Li₂HgI₄ in I-42m, at 0.5 GPa by r²SCAN -> lattice parameter a 6.354 Å, c lattice constant 12.43 Å, mass density 4.777 g/cc, average nearest-neighbor distance ⟨dNN⟩ 2.754 Å, average distance from the I site to its 3 nearest neighbors 2.771 Å
Li₂O in Fm-3m by r²SCAN -> lattice parameter a 4.573 Å, mass density 2.075 g/cc, average nearest-neighbor distance ⟨dNN⟩ 1.980 Å, mean Li–neighbor distance (4 nearest neighbors) 1.980 Å [experiment: a = 4.61 Å (fluorite), density 2.013 g/cm³ (given as specific gravity)]
Na₂Ca₂AsP in P-4m2 by r²SCAN -> lattice parameter a 4.835 Å, c lattice constant 6.840 Å, mass density 2.410 g/cc, average nearest-neighbor distance ⟨dNN⟩ 2.948 Å, mean Na–neighbor distance (4 nearest neighbors) 2.961 Å
Y2HfTi3Ir4 in C222, +0.8% uniaxial strain along [100] by r²SCAN -> lattice parameter a 6.105 Å, unit cell dimension b 10.75 Å, c lattice constant 6.056 Å, mass density 10.60 g/cc, average nearest-neighbor distance ⟨dNN⟩ 2.683 Å, shortest center-to-vertex distance in the Hf coordination polyhedron 2.616 Å
Bi₂STeCl₂ in P3m1 by HSE06+D3 -> lattice parameter a 4.135 Å, c lattice constant 12.62 Å, mass density 5.761 g/cc, average nearest-neighbor distance ⟨dNN⟩ 2.871 Å
V₄Cr in R-3m by r²SCAN -> lattice parameter a 4.152 Å, c lattice constant 12.87 Å, mass density 6.635 g/cc, average nearest-neighbor distance ⟨dNN⟩ 2.512 Å, shortest center-to-vertex distance in the V coordination polyhedron 2.500 Å, first-shell V bond distance (max.) 2.931 Å
BeCu2I4 in I-42m by r²SCAN -> lattice parameter a 6.057 Å, c lattice constant 11.33 Å, mass density 5.145 g/cc, average nearest-neighbor distance ⟨dNN⟩ 2.482 Å
Sc₂SiO₅ in I4₁/amd by r²SCAN -> lattice parameter a 5.585 Å, c lattice constant 12.72 Å, mass density 3.315 g/cc, average nearest-neighbor distance ⟨dNN⟩ 1.814 Å [experiment: Sc2SiO5 (monoclinic C2/c): density 3.52 g/cm³ (single crystal)]
Sc₃Pt₂Al in Immm, -2% biaxial strain in the (001) plane by r²SCAN -> lattice parameter a 3.529 Å, unit cell dimension b 4.267 Å, c lattice constant 14.75 Å, mass density 8.252 g/cc, average nearest-neighbor distance ⟨dNN⟩ 2.717 Å, shortest center-to-vertex distance in the Al coordination polyhedron 2.769 Å
WMoSe₄ in Cm, at 6 GPa by HSE06+D3 -> lattice parameter a 12.34 Å, unit cell dimension b 3.218 Å, c lattice constant 5.573 Å, mass density 9.041 g/cc, average nearest-neighbor distance ⟨dNN⟩ 2.489 Å, shortest center-to-vertex distance in the W coordination polyhedron 2.487 Å
Sc2HfTe4 in Cmmm, -1% biaxial strain in the (001) plane by r²SCAN -> lattice parameter a 8.303 Å, unit cell dimension b 11.43 Å, c lattice constant 4.085 Å, mass density 6.669 g/cc, average nearest-neighbor distance ⟨dNN⟩ 2.883 Å, shortest center-to-vertex distance in the Te coordination polyhedron 2.859 Å
ZrCu₂Ga in Fm-3m, -0.75% uniaxial strain along [111] by r²SCAN -> lattice parameter a 6.174 Å, mass density 8.129 g/cc, average nearest-neighbor distance ⟨dNN⟩ 2.650 Å, shortest center-to-vertex distance in the Zr coordination polyhedron 2.669 Å, first-shell Zr bond distance (max.) 2.675 Å, average strain perpendicular to the loading direction 0.234 %
AlScN₂ in C2/m, +1.5% biaxial strain in the (100) plane by r²SCAN -> lattice parameter a 15.71 Å, unit cell dimension b 3.078 Å, c lattice constant 5.366 Å, mass density 4.071 g/cc, average nearest-neighbor distance ⟨dNN⟩ 2.121 Å, shortest center-to-vertex distance in the Al coordination polyhedron 2.061 Å
In₂AlN₃ in P3m1, at 5 GPa by r²SCAN -> lattice parameter a 3.344 Å, c lattice constant 8.319 Å, mass density 6.155 g/cc, average nearest-neighbor distance ⟨dNN⟩ 1.999 Å, shortest center-to-vertex distance in the Al coordination polyhedron 1.841 Å, first-shell Al bond distance (max.) 2.002 Å
H2HgNCl in Pmma, -1% uniaxial strain along [010] by HSE06+D3 -> lattice parameter a 6.798 Å, unit cell dimension b 4.341 Å, c lattice constant 5.106 Å, mass density 5.556 g/cc, average nearest-neighbor distance ⟨dNN⟩ 1.488 Å, shortest center-to-vertex distance in the Hg coordination polyhedron 2.086 Å [experiment: unstrained H2HgNCl (Pmm2): density 5.56 g/cm³ (X-ray density, X-ray powder diffraction)]
HfTi₂InB in P4/mmm by r²SCAN -> lattice parameter a 4.353 Å, c lattice constant 4.536 Å, mass density 7.724 g/cc, average nearest-neighbor distance ⟨dNN⟩ 2.375 Å
NbO in Pm-3m, at 10 GPa by r²SCAN -> lattice parameter a 4.167 Å, mass density 7.496 g/cc, average nearest-neighbor distance ⟨dNN⟩ 2.084 Å, shortest center-to-vertex distance in the O coordination polyhedron 2.084 Å, first-shell O bond distance (max.) 2.084 Å, (V − V0)/V0 -3.503 % [experiment: NbO (Pm-3m) at ambient pressure: density 7.3 g/cm³ (X-ray); NbO (vacancy-ordered rocksalt (NbO), Pm-3m) at ambient pressure: a = 4.21 Å]
MgCu₄In in F-43m by r²SCAN -> lattice parameter a 6.984 Å, mass density 7.668 g/cc, average nearest-neighbor distance ⟨dNN⟩ 2.608 Å [experiment: a = 7.059 Å (X-ray diffraction)]
Sc₆O in P-31m, -1.5% uniaxial strain along [0001] by r²SCAN -> lattice parameter a 5.720 Å, c lattice constant 5.139 Å, mass density 3.258 g/cc, average nearest-neighbor distance ⟨dNN⟩ 2.237 Å, shortest center-to-vertex distance in the O coordination polyhedron 2.237 Å, first-shell O bond distance (max.) 2.237 Å
MgTi in P-6m2 by r²SCAN -> lattice parameter a 3.028 Å, c lattice constant 14.71 Å, mass density 3.079 g/cc, average nearest-neighbor distance ⟨dNN⟩ 2.925 Å
Ba₃HfZrTiO₉ in P3m1, +2% biaxial strain in the (0001) plane by HSE06 -> lattice parameter a 5.929 Å, c lattice constant 7.039 Å, mass density 6.768 g/cc, average nearest-neighbor distance ⟨dNN⟩ 2.213 Å, shortest center-to-vertex distance in the Ti coordination polyhedron 2.001 Å, first-shell Ti bond distance (max.) 2.009 Å
Au₃Ag in Cmmm by r²SCAN -> lattice parameter a 5.813 Å, unit cell dimension b 8.268 Å, c lattice constant 2.906 Å, mass density 16.62 g/cc, average nearest-neighbor distance ⟨dNN⟩ 2.906 Å, mean Au–neighbor distance (12 nearest neighbors) 2.912 Å
CaMg₃Se₄ in Cm, at 1 GPa by r²SCAN -> lattice parameter a 13.83 Å, unit cell dimension b 4.545 Å, c lattice constant 8.108 Å, mass density 3.450 g/cc, average nearest-neighbor distance ⟨dNN⟩ 2.630 Å, shortest center-to-vertex distance in the Mg coordination polyhedron 2.533 Å
TiGaSb in P4/nmm by r²SCAN -> lattice parameter a 3.772 Å, c lattice constant 8.119 Å, mass density 6.879 g/cc, average nearest-neighbor distance ⟨dNN⟩ 2.745 Å, mean Ti–neighbor distance (9 nearest neighbors) 2.843 Å
Ta2MoZn in P4/mmm by r²SCAN -> lattice parameter a 3.272 Å, c lattice constant 6.094 Å, mass density 13.32 g/cc, average nearest-neighbor distance ⟨dNN⟩ 2.765 Å
Cd₃S₂Se in Cmc2₁ by r²SCAN -> lattice parameter a 12.67 Å, unit cell dimension b 7.310 Å, c lattice constant 6.867 Å, mass density 5.017 g/cc, average nearest-neighbor distance ⟨dNN⟩ 2.564 Å
Mg₃ZnO₄ in P3m1, +0.75% biaxial strain in the (0001) plane by r²SCAN -> lattice parameter a 3.264 Å, c lattice constant 10.35 Å, mass density 3.520 g/cc, average nearest-neighbor distance ⟨dNN⟩ 1.975 Å, shortest center-to-vertex distance in the O coordination polyhedron 1.970 Å, first-shell O bond distance (max.) 1.990 Å
Nb₂O₂IBr₃ in P1 by r²SCAN+D3(BJ) -> lattice parameter a 3.882 Å, unit cell dimension b 7.174 Å, c lattice constant 7.378 Å, mass density 5.049 g/cc, average nearest-neighbor distance ⟨dNN⟩ 2.251 Å, shortest center-to-vertex distance in the O coordination polyhedron 1.819 Å
Ti₆SeO₅ in P-62m, -2% biaxial strain in the (10-10) plane by r²SCAN -> lattice parameter a 5.112 Å, c lattice constant 5.720 Å, mass density 5.825 g/cc, average nearest-neighbor distance ⟨dNN⟩ 2.161 Å, shortest center-to-vertex distance in the O coordination polyhedron 2.118 Å, first-shell O bond distance (max.) 2.302 Å
h-BN in P6₃/mmc, +0.75% uniaxial strain along [1-100] by r²SCAN+rVV10 -> lattice parameter a 2.514 Å, mass density 2.319 g/cc, average nearest-neighbor distance ⟨dNN⟩ 1.446 Å, shortest center-to-vertex distance in the B coordination polyhedron 1.446 Å, first-shell B bond distance (max.) 1.452 Å, average strain perpendicular to the loading direction -0.086 % [experiment: unstrained BN (h-BN, P63/mmc): a = 2.504, c = 6.66 Å (298 K, X-ray structural analysis); unstrained BN (hexagonal, P63/mmc): density 2.27 g/cm³ (ceramic, sintered)]
Nb3MoRu2 in Cmmm, +0.75% biaxial strain in the (001) plane by r²SCAN -> lattice parameter a 4.518 Å, unit cell dimension b 13.58 Å, c lattice constant 3.163 Å, mass density 9.871 g/cc, average nearest-neighbor distance ⟨dNN⟩ 2.744 Å, shortest center-to-vertex distance in the Nb coordination polyhedron 2.730 Å
LiZn₂GaSe₄ in I-42m by HSE06 -> lattice parameter a 5.760 Å, c lattice constant 11.18 Å, mass density 4.685 g/cc, average nearest-neighbor distance ⟨dNN⟩ 2.444 Å